First-principles data

Formula; Space group; System; Method; Remark; Result; expt.
MoRh3Al2; P4/mmm; (110) surface, 8.1 Å film; DFT (PBEsol); -; surface energy γ 2.46 J m-2; -
Hf2Zr2GaSi; C2, monoclinic; -; hybrid DFT (HSE06); -; computed bandgap energy 0.00 eV; -
Zr5TaZn4; P4/mmm, tetragonal; -; DFT (PBEsol); -; V/N 18.3 A^3/atom; -
InGeTe3; P-31m, trigonal; -; rVV10; -; formation enthalpy -0.16 eV atom⁻¹; -
YAlO3; Pnma, orthorhombic; O-site P (4-fold site), 4.17% P doping; hybrid DFT (HSE06); -; "computed largest Eg near the Fermi energy 3.402 eV; computed energy gap between occupied and unoccupied states 1.865 eV; cell spin magnetic moment 1 μB; highest spin moment of any atom 0.388 μB"; -
Ca2VN3; Cmc2_1, orthorhombic; neutral N monovacancy (5-fold site), supercell size: 36 atoms; DFT (r2SCAN); -; "average outward displacement of the defect's nearest neighbors 0.109 angstrom; largest displacement magnitude among host-lattice atoms 0.127 angstrom"; -
Mg3La2Pd2 (100); C2/m, monoclinic; t_film = 14.4 Å; mBEEF; doubtful: it includes the strain energy of another functional's geometry; surface energy γ 0.97 J m-2; -
Pd2Zn3Al2 (001); C2/m, monoclinic; t_film = 12.6 Å; BLYP; -; electron work function 3.98 eV; -
rutile GeO2; -; Ge-site Sn, 1-in-8 replacement; DD-r2SCANH; -; "computed largest Eg near the Fermi energy 4.846 eV; computed energy gap between occupied and unoccupied states 4.846 eV"; undoped GeO2 (rutile, P42/mnm): band gap 4.68 eV (10 K, optical absorption)
CaSn2S4; Ama2; neutral Sn-on-S antisite (4-fold site), 28-atom cell; hybrid DFT (HSE06); -; "computed largest Eg near the Fermi energy 1.369 eV; computed energy gap between occupied and unoccupied states 1.369 eV"; -
Ta8Ni (110); I4/mmm, tetragonal; t_film = 6.7 Å; DFT (r2SCAN); -; DOS near EF (about ±0.2 eV) 1.238 states/eV per atom; -
Ta3MnRu2; -; slab model of the (110) surface, roughly 9 Å in thickness, outermost Mn sites occupied by V; hybrid DFT (HSE06); -; magnetic moment per atom 0.23 μB/atom; -
Ti2NiAu; P4mm; (110) surface, 6.7 Å film; DFT (r2SCAN); -; DOS near EF (about ±0.2 eV) 0.735 states/eV per atom; -
Hf2SnS4Se2; Cm, monoclinic; -; HSE06+D3; -; V/N 24.3 A^3/atom; -
LaAgZn2; Pnma; (100) surface, 10.5 Å film; hybrid DFT (HSE06); -; DOS near EF (about ±0.2 eV) 0.527 states/eV per atom; -
Fe3AlGe; R-3m; (10-11) surface, 8.4 Å film; DFT (PBEsol); -; electron work function 4.48 eV; -